Experimentally, CuCl (F-43m) has a band gap of 3.4 eV (4 K). According to PBEsol, NaCl-type copper(I) chloride has a computed E_gap of 0.37 eV.
At the r2SCAN level, hexagonal silicon carbide [P6_3/mmc, hexagonal] shows a near-Fermi-level density of states (DOS, window half-width ≈ 0.2 eV) of 0.084 states/eV per atom and a ΔE relative to Cm of 556.5 meV atom⁻¹.
According to PET-MAD-S 1.6 (machine-learned potential), tetragonal CdN2 [I4/mmm, tetragonal] has a ΔE_f of 0.28 eV/atom.
According to PBEsol, tetragonal ScBN2 [I4_1/amd, tetragonal] (at 5 gigapascals) has a computed E_gap of 0.00 eV.
At the PBEsol level, tetragonal Rb2BrCl [P4/mmm, tetragonal] shows a ΔE_f of -1.89 eV/atom.
According to PBE, monoclinic Nb3AsP2 [Cm, monoclinic] (Cm ordering, 25% unlike pairs) (remark: doubtful: it includes the strain energy of another functional's geometry) has a ΔE_f of -0.91 eV/atom.
According to PBEsol, LiBi2NbO6 [Pm] has an a of 5.387 Å, a unit-cell edge length b of 3.739 Å, a lattice parameter c of 8.043 Å, a D_calc of 6.348 g cm⁻³, a mean nearest-neighbour distance of 2.017 Å and a β (conventional cell) of 97.64 degrees.
According to PBE, monoclinic Li4SbVO6 [C2, monoclinic] has a D_calc of 4.258 g cm⁻³, a mean nearest-neighbour distance of 2.040 Å, an a of 5.271 Å, a unit-cell edge length b of 8.987 Å, a lattice parameter c of 5.208 Å and a β (conventional cell) of 110.4 degrees.
Measurements on FeP (orthorhombic MnP-type, Pnma) find a = 5.203, b = 3.108, c = 5.802 Å (Pnma setting, powder X-ray diffraction, on the paper's own axes). Measurements on unstrained FeP (MnP type, Pnma) find a density of 6.07 g/cm³ (298 K). At the PBEsol level, MnP-type FeP [Pnma] (+4.5% biaxial strain in the (001) plane) shows an a of 5.328 Å, a unit-cell edge length b of 3.140 Å, a lattice parameter c of 5.546 Å, a D_calc of 6.214 g cm⁻³, a mean nearest-neighbour distance of 2.230 Å and a minimum first-shell distance around P of 2.230 Å.
According to PBEsol, rhombohedral NbTaNa2O6 [R3, rhombohedral] ([1-100], [0001] shear strain component = +2.25%) has a total energy per atom referenced to zero strain of 0.554 meV atom⁻¹ and a shear stress τ of 0.601 GPa.
Measurements on unstrained Li2Si2O5 (Ccc2) find a volume of 11.23 Å³/atom (293 K, diffraction). At the PBEsol level, Li2Si2O5 [Ccc2] (+1% biaxial strain in the (001) plane) shows a V/N of 11.6 Å3/atom.
According to PET-OMat-S (machine-learned potential), orthorhombic WZrCo2O8 [Amm2, orthorhombic] (remark: not the ground state; without LO-TO splitting) has a maximum zone-center phonon frequency (no LO-TO splitting) of 891 1/cm.
At the PBE+D3(BJ) level, tetragonal SnCdO2 [P4mm, tetragonal] shows an a of 3.968 Å, a lattice parameter c of 4.326 Å, a D_calc of 6.416 g cm⁻³ and a mean nearest-neighbour distance of 2.221 Å.
At the HSEsol level, tetragonal CoCaO2 [P4/mmm, tetragonal] shows a computed E_gap of 0.00 eV.
According to PBE0@PBE, monoclinic AlGaN2 [Cm, monoclinic] (ε_biax = +2% in the (100) plane) has a computed smallest direct gap of 4.631 eV.
At the SevenNet-0 (machine-learned potential) level, hexagonal Ir3Ti3GeSi2 [P-6, hexagonal] shows a V/N of 15.0 Å3/atom.
When unstrained PbTiO3 (I4/m) is measured, the volume is 14.65 Å³/atom (293 K, diffraction). According to SevenNet-l3i5 (machine-learned potential), pre-perovskite PbTiO3 [I4/m] (+3.6% biaxial strain in the (001) plane) has a V/N of 16.2 Å3/atom.
According to PBE+D3(BJ), trigonal ReTaS3Se [P3m1, trigonal] has a near-Fermi-level density of states (DOS, window half-width ≈ 0.2 eV) of 0.704 states/eV per atom, a spin polarization near the Fermi level of 10.94 % and a maximum spin magnetic moment on a single atom of 0.209 Bohr magnetons.
According to MACE-MPA-0 (machine-learned potential), cubic Ca2SbPO6 [Fm-3m, cubic] has a V/N of 12.4 Å3/atom.
According to PET-OMat-S (machine-learned potential), cubic PtBaP [P2_13, cubic] has a V/N of 24.1 Å3/atom.
In the lab, Al0.25Ga0.75N (alloy) shows an optical gap of 4.2 eV (film, nanostructure, 10 K, approximate absorption edge, waveguide layer in GaN quantum dot heterostructure, photoluminescence excitation). At the r2SCAN+D3(BJ) level, Ga3AlN4 [Cm] shows a computed E_gap of 3.23 eV.
According to PBEsol, orthorhombic Cd4Mg2SeTe5 [Pmm2, orthorhombic] has a lowest zone-center optical phonon frequency (negative if imaginary) of 29.03 1/cm.
At the HSE06@PBE level, rhombohedral AlBiO3 [R3m, rhombohedral] (ε_biax = +1% in the (0001) plane) shows a computed smallest direct gap of 4.058 eV.
At the PBE level, hexagonal CrCaSi [P6_3/mmc, hexagonal] shows an a of 4.354 Å and a lattice parameter c of 23.76 Å.